Calculated properties

formula  space group  case  method  remark  result  expt.
GaVO4  P2/c  -  HSE06+BSE  -  EB of the lowest-lying direct exciton 0.334 eV; energy of the first bright exciton 2.481 eV  -
Ba4ZnO5  I4  -  mBJ  -  calculated energy gap 3.9 eV  -
Au3Ti  Pm-3m  -  DFT-r2SCAN  -  bulk elastic modulus 142 GPa  -
Föppl-structure dilithium peroxide  -  under uniaxial strain of +1.5% in the [1-100] direction, other dimensions fixed  DFT-HSE06  -  calculated energy gap 4.6 eV  unstrained LiO (P63/mmc): optical gap 3.0 eV (powder, 295 K, UV/Vis diffuse reflectance)
AsCuNb6P  P-6  (0001) in-plane biaxial strain of +1.2%  DFT-HSE06  -  N(E) within ~0.2 eV of EF 0.633 states/eV per atom; strain energy Es 2.854 meV/atom; avg. in-plane stress (+ = tension) 2.929 GPa  -
RuSi2  Fm-3m  -  DFT-PBEsol  -  N(E) within ~0.2 eV of EF 0.732 states/eV per atom; mean magnitude of the group velocity on the Fermi surface 5.779 10⁵ m/s  -
WTiS4  Cm  -  GFN1-xTB (tight binding)  doubtful: it relaxed to a cell whose proportions differ from the given one's by over 8%  N(E) within ~0.2 eV of EF 0.555 states/eV per atom; polycrystalline shear modulus in the Voigt-Reuss-Hill approximation 22.16 GPa; Young's modulus (Voigt–Reuss–Hill average) 58.13 GPa; Poisson's ratio (Voigt–Reuss–Hill average) 0.312  -
CSiTi3  Cmcm  -  DFT-r2SCAN  -  cell volume per atom 14 Å³/atom  -
C24H16  P2_1  under 4 GPa pressure  rVV10  doubtful  directional harmonic mean hole mass ⟨1/mh*⟩⁻¹ 1.727 mₑ  -
Ba2AgAuIn  Pmmn  -  PET-MAD-S 1.6 (machine-learned potential)  -  cell volume per atom 31 Å³/atom  -
CoLiSiZr  F-43m  at the lattice parameters of LiZrIrSi  DFT-PBEsol  doubtful  electron effective mass 3.37 mₑ  -
Al2AsIn3N4  Imm2  (001) in-plane biaxial strain of +0.8%  DFT-r2SCAN  -  cell volume per atom 15 Å³/atom  -
Mg2S4Si  P-3m1  uniaxial [11-20] strain of -2%  PET-OMat-S+D3(BJ) (machine-learned potential)  -  cell volume per atom 19 Å³/atom  -
Cd2InO6Sb  R3  under uniaxial strain of +2.25% in the [0001] direction, other dimensions fixed  DFT-r2SCAN  -  calculated energy gap 1.2 eV  -
GeN4O2SnTi8  Imm2  -  DFT-HSE06  -  calculated energy gap 0.0 eV  -
magnesium carbodiimide  R-3m  uniaxial [0001] strain of -3%  TM  -  directional harmonic mean hole mass ⟨1/mh*⟩⁻¹ 1.141 mₑ; strain energy Es 11.31 meV/atom; uniaxial stress (+ tensile, − compressive) -10.88 GPa  -